O4 Si1 Sn1 [I-4, #82] ((110) biaxial strain, ε = -0.5%) was studied in PBEsol, where its V/N equals 17.8 Å3/atom.

Experiment gives unstrained NiTa2O6 (P42/mnm) a volume of 11.33 Å³/atom (diffraction). NiTa2O6 (nickel tantalate) [P-1, #2] ((001) biaxial strain, ε = +1%) was studied in PET-OMat-S (machine-learned potential), where its V/N equals 13.1 Å3/atom.

Pt2PdGe2 (platinum palladium germanide) [Amm2, #38] (under 2.5 GPa pressure) was studied in SevenNet-0 (machine-learned potential), where its V/N equals 16.2 Å3/atom.

Within PW91, WIrO4 (tungsten iridium oxide) [Cmmm, #65] (-2.4% strain applied along the [010] axis) is found to have a V/N of 11.1 Å3/atom.